Simulation summary

At the GFN1-xTB (tight binding) level, ordered In0.5Ga0.5N (R-3m, no. 166) (at 8 GPa) shows a mean atomic volume of 12 Å³ per atom. At the GW (G0W0 from LDA) level, Mg3PSb (P3m1, no. 156) (at 4 GPa) shows a theoretical E_g^dir of 1.314 eV. At the rSCAN level, MoSnS4 (Cmmm, no. 65) (remark: doubtful: it includes the strain energy of another functional's geometry) shows a formation energy per atom of -0.4 eV/atom. At the PBEsol level, CsCl-type ZrRh (at 4 GPa) shows a density of states N(E) averaged over approximately E_F ± 0.2 eV of 0.912 states/eV per atom and a mean Fermi velocity ⟨v_F⟩ of 5.714 10⁵ m/s. According to PBEsol+D3, Al2GaAs3 (I-4m2, no. 119) ((110) plane strained biaxially by +3%) (remark: without LO-TO splitting) has a highest optical phonon frequency at Γ of 384 cm^-1. According to PBE, Mg4GeHfO8 (P3m1, no. 156) has a formation energy per atom of -2.6 eV/atom. According to PBEsol, Pd2NiSi6 (I4/mmm, no. 139) has a density of states N(E) averaged over approximately E_F ± 0.2 eV of 0.331 states/eV per atom. According to MACE-MPA-0 (machine-learned potential), Ba3CaSb2O (P4/mmm, no. 123) has a bulk modulus of 27 GPa. At the PBEsol level, LuTlTe2 (I4/mcm, no. 140) (remark: without LO-TO splitting) shows a highest optical phonon frequency at Γ of 158 cm^-1. At the PBE level, K2Se (Fm-3m, no. 225) (lattice fixed to that of K2Te) (remark: without LO-TO splitting) shows a highest optical phonon frequency at Γ of 90 cm^-1. In experiments on Al0.75Sc0.25N (wurtzite, P63mc), the static permittivity is 12.5 (film, along c, impedance spectroscopy). According to PBE, ScAl3N4 (Pm-3m) has a static dielectric constant of 38. At the PBEsol level, In2GaAlO6 (P-6m2, no. 187) ((11-20) plane strained biaxially by +1%) shows a strain-induced change in total energy of 1.825 meV per atom and a mean in-plane stress (negative in compression) of 2.839 GPa. At the PBE level, Cd2Sc2InGaO8 (C2/m) (-3% biaxial strain in the (010) plane) shows a strain-induced change in total energy of 18.09 meV per atom and a mean in-plane stress (negative in compression) of -7.053 GPa. At the r2SCAN+SOC level, KNaSn7 (P3m1) (remark: doubtful) shows a density of states N(E) averaged over approximately E_F ± 0.2 eV of 0.290 states/eV per atom. According to LDA, CdMnPI (Cm, no. 8) ((001) plane strained biaxially by -1%) has a net magnetization of 0.0 μB per atom. According to PBE, zincblende Si0.5Ge0.5 (F-43m, no. 216) has a mean atomic volume of 22 Å³ per atom.